| Compound | Space group | System | expt. | Method | Atomic volume [A^3/atom] |
|---|---|---|---|---|---|
| CrB-type NiB | - | at 12 gigapascals | NiB (Cmcm) at ambient pressure: volume 8.02 Å³/atom (diffraction) | r2SCAN meta-GGA | 7.6 |
| Ta | Im-3m | - | volume 18.06 Å³/atom (diffraction) | GGA-PBEsol | 17.7 |
| cubic ZnO | F4̄3m, no. 216 | - | ZnO (P63mc): volume 11.90 Å³/atom (298 K, diffraction) | PET-OMat-S+D3(BJ) (machine-learned potential) | 12.1 |
| fcc Ir | - | at 7.5 gigapascals | Ir (Fm-3m) at ambient pressure: volume 14.15 Å³/atom (diffraction) | PET-OMAD-S (machine-learned potential) | 13.8 |
| TaVC | P3m1 | - | - | optB86b-vdW | 12.4 |
| cubic RbKTe | F4̄3m, no. 216 | - | - | PET-OMAD-S (machine-learned potential) | 47.2 |
| hexagonal Mo₂CSi | P6̄m2, no. 187 | - | - | DFT-LDA | 12.1 |
| hexagonal MgZnSe₂ | P6₃mc, no. 186 | - | - | GGA-PBE | 25.9 |
| cubic HfTiSi | F4̄3m, no. 216 | - | - | GGA-PBEsol | 20.1 |
| tetragonal YScInN₃ | I4mm, no. 107 | - | - | GGA-PBEsol | 12.8 |
| hexagonal SiC | P6̄m2, no. 187 | -1.5% equibiaxial strain in (0001) | unstrained SiC (R3m): volume 10.35 Å³/atom (diffraction) | DFT-LDA | 12.9 |
| tetragonal BeZnS₂ | P4̄m2, no. 115 | uniaxial strain ∥ [100]: +1% | - | r2SCAN meta-GGA | 17.0 |